[DFT (LDA)] TiWS₂Se₂, 2D sheet: density of states within about 0.2 eV of the Fermi level = 0.566 states/eV per atom
[PBEsol+D3(BJ)] GeSi₂C₂Sn (space group #44), at 9 GPa: density of states within about 0.2 eV of the Fermi level = 0.232 states/eV per atom
[vdW-DF2] ZnZrH₆ (space group #166), at 10 GPa (remark: doubtful): density of states within about 0.2 eV of the Fermi level = 0.034 states/eV per atom
[DFT (PBEsol)] WSSe, 2D sheet, biaxially strained in plane by +3% (remark: doubtful): ionization energy = 5.0 eV
[DFT (PBEsol)] Ga2NP (space group P3m1): shear modulus (Hill average) = 59.26 GPa, Young's modulus (Hill average) = 151.2 GPa, elastic constant C11 = 185.1 GPa, elastic constant C12 = 71.91 GPa, elastic constant C13 = 64.00 GPa, elastic constant C33 = 244.4 GPa
[PBE+D3] Al2SeS, sheet, +0.75% biaxial strain in its plane: energy relative to the unstrained cell = 0.935 meV/atom, mean in-plane stress, positive in tension = 0.723 N/m
[BLYP+D3(BJ)] InAl2GaO6 (space group R3), +1% biaxial strain in the (0001) plane (remark: doubtful): hole mass (harmonic mean over directions) = 1.874 m_e
[DFT (PBEsol)] α-aluminum(III) oxide (remark: doubtful: it includes the strain energy of another functional's geometry): energy of formation = -3.1 eV/atom; vs lab value: formation enthalpy -1675.7 kJ/mol (α)
[DFT (PBE)] K2Mn2O3 (space group P21/c): shortest distance from O to its first shell of neighbours = 2.010 Å, longest distance from O to its first shell of neighbours = 2.148 Å
[WC] lunar caustic (AgNO₃) (space group #160): energy of formation = -0.2 eV/atom; vs lab value: AgNO3 (Pbca): formation enthalpy -124.4 kJ/mol (298 K)
[GW (G0W0@PBE)] cinnabar-type mercury(II) selenide (space group #154), +2.25% (0001) biaxial strain, out-of-plane dimension fixed: theoretical smallest direct gap = 1.395 eV; vs lab value: unstrained HgSe (F-43m): band gap 0.0 eV (zero-gap material)
[DFT (PBEsol)] B₃AlIn₂N₆ (space group #157): energy of formation = -0.3 eV/atom
[DFT (r2SCAN)] Hf₂ZrTiO₈ (space group #160), at 4 GPa: change in volume = -1.449 %
[PET-OMAD-S (machine-learned potential)] B2 LaHg: volume = 28 Å³/atom; vs lab value: volume 28.25 Å³/atom (diffraction)
[PET-OMat-S (machine-learned potential)] Ta3W3N4 (space group P4mm), +0.75% uniaxial strain along [001]: volume = 12 Å³/atom
[DFT (PBEsol)] Pb₃S₂Se (space group #139), uniaxially strained by +1.5% along [001]: energy relative to the unstrained cell = 2.471 meV/atom, uniaxial stress, positive in tension = 1.917 GPa
[DFT (r2SCAN)] lead hafnium oxide (PbHfO₃) (space group #62): theoretical band gap = 3.2 eV; vs lab value: PbHfO3 (perovskite, Pbam): band gap 3.4 eV (optical measurement)
[HSE06@PBE] SrAl₂HfO₆ (space group #44), uniaxial ε_[100] = -4.5%, ε_⊥ = 0: theoretical band gap = 6.0 eV
[DFT (PBE)] EuGa₄ (space group #139): largest spin moment on one atom = 6.564 μB
[SevenNet-l3i5 (machine-learned potential)] indium gallium zinc oxide (InGaZnO₄) (space group #160), +2.4% (0001) biaxial strain, out-of-plane dimension fixed: lowest optical phonon at the zone centre (negative if imaginary) = 86.51 cm⁻¹
[DFT (r2SCAN)] sodium hexafluorogallate (Na₃GaF₆) (space group #225) (remark: doubtful): hole mass (harmonic mean over directions) = 3.244 m_e
[PBE+U] Sr₂FeSn₂O₇ (space group #113): volume = 18 Å³/atom
[rVV10] FeCo₂ (space group #164): energy of formation = 0.0 eV/atom
[PET-MAD-S 1.6+D3(BJ) (machine-learned potential)] ferroelectric orthorhombic hafnium(IV) oxide, uniaxially strained by +0.8% along [010]: energy relative to the unstrained cell = 0.751 meV/atom, uniaxial stress, positive in tension = 2.766 GPa